Simulation summary

Sn3SiO8 (Immm) by r2SCAN → mean atomic volume 11.0 Å³ per atom
Mg3ZnSe3S (Amm2) by PBEsol → mean atomic volume 19.6 Å³ per atom
TaGeSi (P3212) by PET-MAD-S 1.6 (machine-learned potential) → mean atomic volume 15.0 Å³ per atom
Re2B (I4/mcm) by PET-OMAD-S (machine-learned potential) → mean atomic volume 11.4 Å³ per atom
rhombohedral MoS2 by LDA → mean atomic volume 16.8 Å³ per atom; vs experiment: volume 17.68 Å³/atom (diffraction)
AlGaN2 (P3m1) by PBEsol → mean atomic volume 10.9 Å³ per atom
Ti2HfGeO8 (Pm) by PBE → mean atomic volume 17.4 Å³ per atom
Si9C (Imm2) by Tersoff (force field) → mean atomic volume 17.6 Å³ per atom
Sc4AlN5 (I4/m) by r2SCAN → mean atomic volume 10.8 Å³ per atom
chalcopyrite CuBS2 by PBE → mean atomic volume 14.4 Å³ per atom
θ-Al2O3 by SevenNet-0 (machine-learned potential) → mean atomic volume 9.6 Å³ per atom; vs experiment: volume 9.37 Å³/atom (diffraction)
CoPtO2 delafossite by PBEsol → mean atomic volume 10.1 Å³ per atom
zinc-blende CdTe (F-43m) by PBEsol → mean atomic volume 34.2 Å³ per atom; vs experiment: volume 34.01 Å³/atom (diffraction)
PbSnSe2 (P4/mmm) by LDA → mean atomic volume 26.3 Å³ per atom
Cs2O (R-3m) by MACE-MPA-0 (machine-learned potential) → mean atomic volume 40.7 Å³ per atom; vs experiment: volume 33.10 Å³/atom (diffraction)
Mg3As2 (Pn-3m) by SevenNet-0 (machine-learned potential) → mean atomic volume 24.1 Å³ per atom; vs experiment: volume 22.70 Å³/atom (diffraction)
Fe6RuOsC8 (R3) by PET-OMat-S (machine-learned potential) → mean atomic volume 8.9 Å³ per atom
1T-HfS2 by LDA → mean atomic volume 20.6 Å³ per atom
Li2CO3 (C2/m) by MACE-MPA-0+D3(BJ) (machine-learned potential) → mean atomic volume 8.8 Å³ per atom; vs experiment: Li2CO3 (C2/c): volume 9.74 Å³/atom (diffraction)
Al2PSb (R3m) by MACE-MPA-0 (machine-learned potential) → mean atomic volume 24.7 Å³ per atom
spinel CdY2Se4 by MACE-MPA-0+D3(BJ) (machine-learned potential) → mean atomic volume 28.7 Å³ per atom
CsAgO (I4/mmm) by LDA → mean atomic volume 25.2 Å³ per atom; vs experiment: volume 26.96 Å³/atom (diffraction)
Pt8GeSi3 (Pm) by PBE → mean atomic volume 15.2 Å³ per atom
WMoGeSi3 (Amm2) by PBEsol → mean atomic volume 13.7 Å³ per atom